First-principles data

compound; space group; case; method; remark; result; experiment
MnNiP; P-62m; neutral antisite Mn on the Ni sublattice (MnNi), supercell size: 27 atoms, reference: pure elements; DFT (PBE); -; defect formation enthalpy ΔHf -0.14 eV; -
elpasolite F6NaRb2Y; -; Zr substitutional on Y (ZrY), substituted fraction x = 1/4; r2SCAN meta-GGA; -; substitution energy E_sub 3.25 eV; -
WMoO6; P4mm; N substituting for O (next to 1 W), 16.7% N; DFT (PBE); -; "total magnetic moment per cell 1 Bohr magnetons; maximum local spin moment 0.421 Bohr magnetons"; -
Cu2Al5; P-1; (010) surface, 11.3 Å film; DFT (PBE); -; work function φ 4.21 eV; -
ordered Ga0.25Al0.75N; Cm; -; DFT (PBEsol); -; "cell parameter a 11.45 Å; unit-cell parameter b 3.130 Å; unit-cell edge length c 5.417 Å; D_calc 4.014 g/cm3; average distance from each atom to its closest neighbor 1.898 Å; mean nearest-neighbour (NN) distance of gallium for a coordination number of 4 1.940 Å"; -
In2O3; C2/c; (001) surface, 5.3 Å film; DFT (PBEsol); -; surface energy 0.70 J/m^2; -
SSeSi; -; two-dimensional (2D) nanosheet; DFT-LDA; -; me* 0.23 mₑ; -
Fe2Si2Zr(100); I4/mmm; 5.7 Å thin film; DFT (PBE); doubtful; work function φ 4.62 eV; -
wurtzite BP(11-20); -; 7.9 Å thin film; HSEsol; -; valence band maximum below the vacuum level 6.16 eV; -
KNi2Se2; I4/mmm; -; DFT-LDA; doubtful: it includes the strain energy of another functional's geometry; ΔHf -0.55 eV per atom; -
Al5As6In2P; P1; neutral antisite P on the Al sublattice (PAl) (site 1 of 5), 28-atom supercell; DFT (PBEsol); -; "theoretical max. energy gap near EF 0.222 eV; theoretical E_LUMO − E_HOMO 0.182 eV"; -
Be3Ti; C2/m; neutral Be-site vacancy (VBe) (site 2 of 3), 36-atom supercell, Be-rich conditions; DFT (PBEsol); -; defect formation enthalpy ΔHf 1.51 eV; -
Te2Zr; P-3m1; two-dimensional (2D) nanosheet, 3 ML; PBE+D3(BJ); -; D(E) averaged from about 0.2 eV below to about 0.2 eV above EF 0.331 states/eV per atom; -
ordered Sn0.5Si0.5O2(010); Cmmm; 6.4 Å thin film; DFT (PBEsol); -; valence band maximum below the vacuum level 7.57 eV; -
CoFe4(100); C2/m; 5.7 Å thin film; MACE-MPA-0 (machine-learned potential); -; surface energy 2.76 J/m^2; -
Ca2N(11-20); R-3m; 3.6 Å thin film; DFT (PBEsol); -; D(E) averaged from about 0.2 eV below to about 0.2 eV above EF 0.389 states/eV per atom; -
GeNbSiTi(010); Cm; 9.1 Å thin film; DFT (PBE); -; work function φ 4.18 eV; -
GaS; P-6m2; two-dimensional (2D) nanosheet, number of layers: 1; PBE+D3(BJ); -; valence band maximum below the vacuum level 6.31 eV; GaS (P63/mmc): ionisation energy 6.5 eV (ultraviolet photoemission in ultrahigh vacuum)
Si2GeSn; R3m; (11-20) surface, 4.1 Å film, hydrogen-capped; r2SCAN meta-GGA; -; valence band maximum below the vacuum level 5.17 eV; -
ordered TaAs0.25P0.75; C2; -; DFT (PBEsol); -; ΔE_mix vs. I41md TaAs and I41md TaP 11.34 meV atom⁻¹; -
NiIrGe; P4/nmm; (001) surface, 18.3 Å film; PET-OMat-S (machine-learned potential); -; surface energy 1.56 J/m^2; -
ordered In0.5Ga0.5S; -; two-dimensional (2D) nanosheet; DFT-LDA; doubtful: it includes the strain energy of another functional's geometry; ΔHf -0.63 eV per atom; -
1T-Se2Sn; P-3m1; two-dimensional (2D) nanosheet, number of layers: 1; DFT-LDA; -; valence band maximum below the vacuum level 6.13 eV; -
AlIn3N3Sb; Pmm2; -; PBE+D4; -; D(E) averaged from about 0.4 eV below to about 0.4 eV above EF 0.146 states/eV per atom; -
NbTi3Si4; Pmmm; neutral Ti-on-Nb antisite, under +1% of biaxial strain in the (001) plane (on the ordered crystal's own axes), 32-atom cell; DFT (PBEsol); -; "average outward movement of the atoms coordinating the defect site -0.025 Å; maximum host-atom displacement 0.050 Å"; -
Lu4ScGaAl2O12; R3; -; LAK; doubtful: it includes the strain energy of another functional's geometry; ΔE_mix vs. R3 Lu2GaAlO6 and R3 Lu2ScAlO6 2.725 meV atom⁻¹; -
Ta2WMo2; I4mm; Pb substituting for Ta (next to 4 Mo and 4 W), 25% Pb; DFT (PBEsol); -; D(E) averaged from about 0.4 eV below to about 0.4 eV above EF 0.766 states/eV per atom; -
CsKPbO3; P21/m; -; SevenNet-0 (machine-learned potential); -; ΔHf -1.28 eV per atom; -
Ga3Y; P6_3/mmc; -; AM05; -; D(E) averaged from about 0.4 eV below to about 0.4 eV above EF 0.273 states/eV per atom; -
I-AuBr; -; -; r2SCAN+D3(BJ); doubtful: it includes the strain energy of another functional's geometry; ΔHf -0.22 eV per atom; AuBr (phase not stated): formation enthalpy -3.34 kcal/mol (298.15 K)
GeSiTi(001); C2/c; 10.9 Å thin film; DFT (PBE); -; work function φ 3.92 eV; -
α-GeS; -; two-dimensional (2D) nanosheet, 2 ML; r2SCAN meta-GGA; -; electron affinity χ 3.44 eV; GeS (Pnma): electron affinity 4.11 eV (photoemission ionisation energy minus band gap)